DFT results

With LDA, we obtain for hexagonal AgHgAl2O4 in P-6m2 a calculated band-gap energy of 0.00 eV.

Calculations on orthorhombic Mo2FeCoIr4 in Pmmm (2/2 SL) with optPBE-vdW yield a DOS near EF (about ±0.4 eV) of 0.955 states/eV per atom.

With SCAN+rVV10, we obtain for hexagonal TiAu2 in P6/mmm a cell volume per atom of 16.3 A^3/atom. In the lab, TiAu2 (I4/mmm) shows a volume of 16.74 Å³/atom (diffraction).

Calculations on Co2ZrSi2 in I4/mmm with BEEF-vdW yield a DOS near EF (about ±0.4 eV) of 0.585 states/eV per atom.

With HSE06, we obtain for orthorhombic CsRbCd2SbBi in Pma2 (2/2 SL) a calculated band-gap energy of 0.00 eV.

Calculations on hexagonal KBaSb in P6_3/mmc with PBEsol yield a cell volume per atom of 37.4 A^3/atom.

Calculations on tetragonal FeCoGaGe in P4/mmm (2/2 SL) with MACE-MPA-0 (machine-learned potential) yield a Hill shear modulus of 62.80 GPa, a polycrystalline Young's modulus (Hill) of 167.6 GPa, a Poisson's ratio (Voigt–Reuss–Hill average) of 0.334, a polycrystalline longitudinal elastic wave velocity vl of 5.320 km s⁻¹, a polycrystalline transverse sound velocity of 2.654 km s⁻¹ and a Debye temperature from elastic constants of 387.5 K.

Calculations on Ni2Pd3Au in Cmmm with PET-OMat-S (machine-learned potential) yield a compression modulus of 166 GPa.

Calculations on a 2D slab of Mg2Ga2S5 (parallel bilayer, S-on-Ga stacking) with LDA yield an E_vac − E_CBM of 4.41 eV.

With r²SCAN+rVV10, we obtain for TaNbCo in P4/mbm (1 + 1 superlattice) (remark: doubtful: it includes the strain energy of another functional's geometry) a heat of formation of -0.15 eV/atom.

Calculations on orthorhombic HfZrCu2SnSiP2 in Pmm2 (1/1 SL) with r²SCAN yield a mean interatomic distance between zirconium and its 12 nearest neighbouring atoms of 2.938 Å.

With HISS, we obtain for a 2D slab of CrSCl a maximum site-projected spin moment of 3.024 Bohr magnetons.

With HSE06+D3, we obtain for a 2D slab of Sc2Se3 (bilayer, 0° twist, Se atop Se) a calculated band-gap energy of 2.29 eV.

Calculations on BaCo3Pb2 in P6/mmm with PBEsol (remark: doubtful) yield a magnetic moment per atom of 0.14 μ_B/atom.

With SevenNet-l3i5 (machine-learned potential), we obtain for monoclinic BaLiAgGa in P2_1/m (2/2 SL) a Hill shear modulus of 12.06 GPa, a polycrystalline Young's modulus (Hill) of 32.45 GPa, a Poisson's ratio (Voigt–Reuss–Hill average) of 0.345, a polycrystalline longitudinal elastic wave velocity vl of 3.199 km s⁻¹, a polycrystalline transverse sound velocity of 1.554 km s⁻¹ and a Debye temperature from elastic constants of 173.8 K.

Calculations on a 2D slab of SnAt2 (double layer, interlayer rotation 180°, At–At eclipsed across the interface) with rVV10 yield an E_vac − E_VBM of 5.42 eV.